formula & symmetry & system & method & remark & highest optical phonon frequency at Γ [cm-1] & measured \\
\hline
CdP$_2$Si chalcopyrite & - & ε = +3.6% along [110], all other strain components zero & GGA-PBEsol & without LO-TO splitting & 457 & - \\
Ag$_2$CdSe$_4$Si & I$\bar{4}$2m & +1% strain applied along the [001] axis & B3LYP+SOC & without LO-TO splitting & 393 & - \\
chalcopyrite N$_2$SiZn & - & - & PET-OMAD-S (machine-learned potential) & without LO-TO splitting & 870 & - \\
Cu$_4$Nb & I4/m & - & DFT-LDA & without LO-TO splitting & 274 & - \\
Sn3GeO8 & Pmmm & - & GGA-PBEsol & without LO-TO splitting & 792 & - \\
AgMo$_3$ & Pm$\bar{3}$n & - & HSE & without LO-TO splitting & 232 & - \\
HfN$_6$Nb$_5$ & P$\bar{6}$m2 & - & GGA-PBEsol & without LO-TO splitting & 660 & - \\
In$_{10}$NP & P2/m & - & PET-OMAD-S (machine-learned potential) & doubtful: the cells may differ in a second way, such as a distortion that only some of them made, so their differences needn't come from the stated change; without LO-TO splitting & 314 & - \\
Cr$_3$Ge & Pm$\bar{3}$m & - & DFT-LDA & without LO-TO splitting & 303 & - \\
pyrite-type GeN$_2$ & - & (001)-plane biaxial strain: +0.5% & GGA-PBEsol & without LO-TO splitting & 988 & - \\
BaCdIn$_3$ & I$\bar{4}$m2 & -1% strain applied along the [100] axis & r²SCAN & without LO-TO splitting & 158 & - \\
Co$_4$LuY$_3$ & Cm & - & r²SCAN & without LO-TO splitting & 281 & - \\
TiS & P-6m2 & +1.5% shear strain between [1-100] and [0001] & GGA-PBEsol & without LO-TO splitting & 392 & - \\
Mg2Y2LuIn & P-3m1 & -1.5% biaxial strain in the (0001) plane & HSE & without LO-TO splitting & 240 & - \\
AlN$_3$Sc$_2$ & C2/m & - & GGA-PBEsol & without LO-TO splitting & 737 & - \\
ScGaCO & R-3m & - & MACE-MPA-0 (machine-learned potential) & without LO-TO splitting & 543 & - \\
PbHg2MgTe4 & I-4 & on the lattice of CdHg2MgTe4 & GGA-PBEsol & without LO-TO splitting & 268 & - \\
OVZr$_3$ & Pm$\bar{3}$m & - & PBEsol+U & without LO-TO splitting & 539 & - \\
MgMnP & P4/nmm & - & HSE & doubtful; without LO-TO splitting & 335 & - \\
Sc2O & P-3m1 & - & HSE & without LO-TO splitting & 401 & - \\
Cd6S3Se2Te & P-4m2 & - & r²SCAN & without LO-TO splitting & 271 & - \\
NbPt$_3$ & Pm$\bar{3}$m & - & r²SCAN & without LO-TO splitting & 164 & - \\
ScAlN2 & P3m1 & at 10 GPa & r²SCAN & without LO-TO splitting & 729 & - \\
AgCuSn$_2$ & P4/mmm & - & HSEsol & without LO-TO splitting & 121 & - \\
As$_2$Se$_3$ & P$\bar{3}$m1 & - & MACE-MPA-0+D3(BJ) (machine-learned potential) & without LO-TO splitting & 264 & - \\
Au4SbPBi2 & I-4 & - & MACE-MPA-0 (machine-learned potential) & without LO-TO splitting & 381 & - \\
A-type La$_2$O$_3$ & - & -1% strain applied along the [1$\bar{1}$00] axis & r²SCAN & without LO-TO splitting & 443 & unstrained La2O3 (P-3m1): highest zone-centre phonon 408 cm⁻¹ (single crystal, Raman spectroscopy) \\
ordered FrBa$_{0.5}$Sr$_{0.5}$F$_3$ & Fm$\bar{3}$m & - & GGA-PBEsol & without LO-TO splitting & 428 & - \\
CrTaW$_2$ & Imm2 & - & MACE-MPA-0 (machine-learned potential) & without LO-TO splitting & 263 & - \\
In2GaP3 & R3 & - & PET-OMat-S (machine-learned potential) & without LO-TO splitting & 341 & - \\
Y2Pt2Cu & Immm & - & PET-OMat-S (machine-learned potential) & without LO-TO splitting & 206 & - \\
Pt$_4$Ta$_3$ & I4/mmm & - & GGA-PBEsol & without LO-TO splitting & 187 & - \\